Computed values

monoclinic GaIn₃As₂Sb₂ (#6) by OFR2 (remark: doubtful: it includes the strain energy of another functional's geometry) => E_form -0.20 eV atom⁻¹
orthorhombic Hf₃InC (#63) by PBEsol => lowest Γ-point phonon frequency excluding acoustic modes (imaginary reported as negative) 84.33 cm^-1
tetragonal Pb₄MnSe₂Te₃ (#107), +1.2% (001) biaxial strain by MACE-MPA-0 (machine-learned potential) (remark: not the ground state) => strain energy per atom 2.698 meV per atom, mean biaxial stress (tension positive) 1.114 GPa
trigonal VFeGaC (#164) by r2SCAN => calculated VBM–CBM gap 0.00 eV
tetragonal CsIn₃ (#119), -1.5% strain applied along the [001] axis by r2SCAN => mean atomic volume 35.6 Å^3/atom; vs experiment: unstrained CsIn3 (I-4m2): volume = 34.77 Å³/atom (diffraction)
Ti2Ag (I4/mmm), -0.75% uniaxial strain along [100] by HSE06 => density of states within about 0.2 eV of the Fermi energy 0.390 states/eV per atom, ⟨v_F⟩ 5.169 10⁵ m/s
TaW7 (C2/m) by r2SCAN => E_form -0.06 eV atom⁻¹
tetragonal Pt₄NiHg (#123) by AM05+SOC => calculated VBM–CBM gap 0.00 eV
RaAs2O6 (P-31m), +1.6% uniaxial strain along [1-100] by HSE06 => mean atomic volume 14.1 Å^3/atom
Hf2MoSe3Te3 (P3m1) by r2SCAN+rVV10 => density of states within about 0.2 eV of the Fermi energy 0.287 states/eV per atom
monoclinic Sn₄Si₇C (#6), -1% (010) biaxial strain by r2SCAN => largest C–ligand distance in the first coordination shell 1.904 Å, strain component in the direction normal to (010) 0.746 %
M-YTaO4 (C2/c) by r2SCAN => calculated minimum direct band gap 4.748 eV; vs experiment: band gap = 5.0 eV (transmittance)
tetragonal Ti₃Ni₄ (#139) by MACE-MPA-0 (machine-learned potential) => mean atomic volume 13.1 Å^3/atom; vs experiment: Ti3Ni4 (R-3): volume = 13.23 Å³/atom (diffraction)
monoclinic Ag₂AlGaGeO₆ (#5) by PBEsol => hole conductivity effective mass (directional harmonic mean) 1.958 mₑ, median optical transition energy E_med 7.322 eV
hexagonal SrMgGe₄ (#191) by PBEsol => lowest Γ-point phonon frequency excluding acoustic modes (imaginary reported as negative) -44.18 cm^-1
monoclinic Cs₂CaZn₂S₄ (#12) by PET-OMAD-S (machine-learned potential) => Voigt–Reuss–Hill shear modulus 9.76 GPa, E_Hill 26.25 GPa, Poisson's ratio (Hill) 0.345, isotropic aggregate V_P 3.179 km/s, speed of sound (shear waves, polycrystal) 1.547 km/s, θ_D from the mean sound velocity 175.7 K